{"compound": "Ca2HFCl2", "space_group": "P-4m2", "method": "optPBE-vdW", "remark": "without LO-TO splitting", "top optical phonon [cm⁻¹]": 931}
{"compound": "TiAgB", "space_group": "Cmcm", "system": "-1.2% biaxial strain in the (100) plane", "method": "r²SCAN", "remark": "without LO-TO splitting", "top optical phonon [cm⁻¹]": 889}
{"compound": "F", "space_group": "P2_1/c", "method": "LDA", "remark": "without LO-TO splitting", "top optical phonon [cm⁻¹]": 938}
{"compound": "MgHgZnCdTe4", "space_group": "Cm", "system": "(010) biaxial strain, ε = -3%", "method": "GGA-PBEsol", "remark": "without LO-TO splitting", "top optical phonon [cm⁻¹]": 260}
{"compound": "Nb5Ag", "space_group": "Cmmm", "method": "GGA-PBEsol", "remark": "without LO-TO splitting", "top optical phonon [cm⁻¹]": 230}
{"compound": "RbC2N2Br", "space_group": "C2/m", "method": "GGA-PBEsol", "remark": "without LO-TO splitting", "top optical phonon [cm⁻¹]": 2138}
{"compound": "SrRuIrSe6", "space_group": "P312", "method": "r²SCAN", "remark": "without LO-TO splitting", "top optical phonon [cm⁻¹]": 219}
{"compound": "POF", "space_group": "P21", "method": "LDA", "remark": "without LO-TO splitting", "top optical phonon [cm⁻¹]": 882}
{"compound": "ε-FeSi-type NiSi", "system": "uniaxial strain ∥ [001]: -2.4%", "experiment": "NiSi (Pnma): highest zone-centre phonon = 398 cm⁻¹ (film, Raman scattering at room temperature)", "method": "HSE", "remark": "without LO-TO splitting", "top optical phonon [cm⁻¹]": 391}
{"compound": "NbFePt2", "space_group": "P4/mmm", "system": "same cell size and shape as NbZnPt2", "method": "GGA-PBEsol", "remark": "without LO-TO splitting", "top optical phonon [cm⁻¹]": 181}
{"compound": "SrSc2O4", "space_group": "Fd-3m", "method": "GGA-PBEsol", "remark": "without LO-TO splitting", "top optical phonon [cm⁻¹]": 627}
{"compound": "TiMo2CN2", "space_group": "I4mm", "method": "PET-OMAD-S (machine-learned potential)", "remark": "without LO-TO splitting", "top optical phonon [cm⁻¹]": 619}
{"compound": "ZnS", "space_group": "P63mc", "system": "+0.5% uniaxial strain along [1-100]", "experiment": "unstrained ZnS (F-43m): highest zone-centre phonon = 278 cm⁻¹ (at 16 K, by Raman scattering)", "method": "GGA-PBEsol", "remark": "without LO-TO splitting", "top optical phonon [cm⁻¹]": 338}
{"compound": "A15 Cr3Si", "method": "GGA-PBEsol", "remark": "without LO-TO splitting", "top optical phonon [cm⁻¹]": 426}
{"compound": "YMoN3", "space_group": "Ama2", "method": "r²SCAN", "remark": "without LO-TO splitting", "top optical phonon [cm⁻¹]": 930}
{"compound": "MgCa3O4", "space_group": "P-43m", "system": "same cell size and shape as MgCd3O4", "method": "GGA-PBEsol", "remark": "without LO-TO splitting", "top optical phonon [cm⁻¹]": 507}